compound	symmetry	functional	remark	result	measured
ThCl2F2	I41/amd, #141	r²SCAN	-	volume per atom 22.0 Å³ per atom	-
1T-Ta2CS2	P-3m1	r²SCAN	-	crystallographic density Dx 8.75 g/cm³; cohesive energy Ec 6.95 eV atom⁻¹; DOS at the Fermi level 0.27 per eV per atom	-
EuTa2O6	P-31m, #162	r²SCAN	-	theoretical minimum vertical gap between the valence and conduction bands 0.38 eV	-
YIr4B4	P42/nmc, #137	PBE	-	volume per atom 12.1 Å³ per atom	-
LiBr·H2O	Cmcm, #63	r²SCAN+rVV10	-	volume per atom 12.4 Å³ per atom	volume 12.80 Å³/atom (diffraction)
Ca2Eu2Sb2O	I4/mmm, #139	r²SCAN+rVV10	the magnetic order is undecided	maximum on-site magnetic moment 6.80 μ_B; saturation magnetic polarisation Js 0.88 T; absolute value of the spin polarization at EF 95 %; energy advantage of parallel spin alignment over the best alternative arrangement 1 meV per magnetic atom	-
K2PtCl4	P4/mmm, #123	HSE06 with spin-orbit coupling	-	HSE06 direct–fundamental gap difference including SOC 0.03 eV; Eg(HSE06) − Eg(HSE06+SOC) 0.19 eV	-
CsCrI3	C2/c, #15	r²SCAN	-	enthalpy of formation -1.10 eV atom⁻¹	-
ThMnZnGe2	P42/mmc, #131	r²SCAN	-	net spin moment 0.00 Bohr magnetons per atom	-
MgPd	P4/mmm, #123	r²SCAN	-	shear elastic modulus 38 GPa; elastic modulus (E) 102 GPa	-
Co2P3O10	P21/m, #11	r²SCANh	-	theoretical minimum vertical gap between the valence and conduction bands 0.92 eV; crystallographic density Dx 3.65 g/cm³	-
LiIn3I6	Fm-3m	r²SCAN+rVV10	-	volume per atom 37.6 Å³ per atom	-
HgTi2OTe2	P4/mmm, #123	r²SCAN	-	theoretical band gap Eg 0.00 eV	-
KAuO2	Cmcm	r²SCAN+rVV10	-	B0 40 GPa	-
HgAuF4	P-1	r²SCAN	-	enthalpy of formation -1.28 eV atom⁻¹	-
Gd2Ir7	R-3m	r²SCAN	-	shear elastic modulus 85 GPa; elastic modulus (E) 227 GPa	-